## Cr1 Mo1 Np1 O6 (No. 163)
HSE results
computed band gap: 1.54 eV

## PdAu2Sn2Sb2 (C2/m)
HSE results
computed band gap: 0.00 eV

## Pd3 Se4 V1 (No. 215)
HSE results
computed band gap: 0.00 eV

## In1 Sb1 (No. 136)
HSE results
computed band gap: 0.41 eV
measured: In1 Sb1 (ZnS type, F-43m): band gap 0.17 eV (298 K)

## Al2 Au8 Mg1 (No. 12)
r²SCAN results
computed band gap: 0.00 eV

## Au8 Ge1 Sb2 (No. 12)
HSE results
computed band gap: 0.00 eV

## FrRb3S2 (P-4m2)
HSE results
computed band gap: 2.57 eV

## Ni6 O7 (No. 2)
HSE results
computed band gap: 1.69 eV

## Ce1 O5 W1 (No. 15)
HSE results
computed band gap: 2.76 eV

## Be1 Ca1 F4 (No. 141)
HSE results
computed band gap: 10.37 eV

## Be1 Te1 (No. 164)
HSE results
computed band gap: 2.58 eV
measured: Be1 Te1 (F-43m): band gap 2.8 eV (indirect)

## Ag1 Br4 Cl2 Cs2 Cu1 (No. 139)
r²SCAN+U+rVV10 results
computed band gap: 0.00 eV

## Ir1 La3 Se2 (No. 70)
HSE results
computed band gap: 0.00 eV

## Ge1 Mn6 Si1 (No. 38)
r²SCAN results
computed band gap: 0.00 eV

## As1 Be1 Na1 (No. 194)
GW (G₀W₀@r²SCAN) results
computed band gap: 2.45 eV

## cervantite (SbO2)
HSE results
computed band gap: 3.29 eV
measured: band gap 3.26 eV (powder, UV-vis absorption at room temperature)

## Au1 Cu4 Hf1 (No. 216)
r²SCAN results
computed band gap: 0.00 eV

## Li6 S6 U1 (No. 166)
HSE results
computed band gap: 2.11 eV

## hexagonal elpasolite Cs2NaAlF6 (R-3m)
GW (G₀W₀@r²SCAN) results
computed band gap: 11.70 eV

## Ca2RhTiO6 (P21/c)
HSE results
computed band gap: 1.08 eV

## N2 S2 Sr5 (No. 12)
HSE results
computed band gap: 1.67 eV

## Cr2 O7 Sr2 (No. 12)
HSE results
computed band gap: 2.16 eV

## Ga1 Ru2 Sn1 (No. 225)
r²SCAN results
computed band gap: 0.00 eV

## Ba2 Dy1 O6 Sb1 (No. 225)
GW (G₀W₀@r²SCAN) results
remark: 4f levels left out
computed band gap: 6.29 eV
measured: band gap 4.52 eV (UV-Vis reflectance)

## F6 Pa1 Pd1 (No. 2)
HSE results
computed band gap: 1.95 eV

## Cs2 O7 Sr1 V2 (No. 15)
HSE results
computed band gap: 5.14 eV

## Ba3 La2 N6 U1 (No. 12)
HSE results
computed band gap: 1.13 eV

## Mo1 Nb1 Si4 (No. 3)
r²SCAN results
computed band gap: 0.00 eV

## Fe1 In2 O6 Ti1 (No. 1)
r²SCAN+U results
computed band gap: 1.40 eV

## Cd(H2PO2)2 (C2/c)
HSE results
computed band gap: 6.36 eV

## Br6 Hf1 K1 Na1 (No. 163)
r²SCAN+rVV10 results
computed band gap: 3.84 eV

## I6 Na1 Ti2 (No. 5)
HSE results
computed band gap: 0.99 eV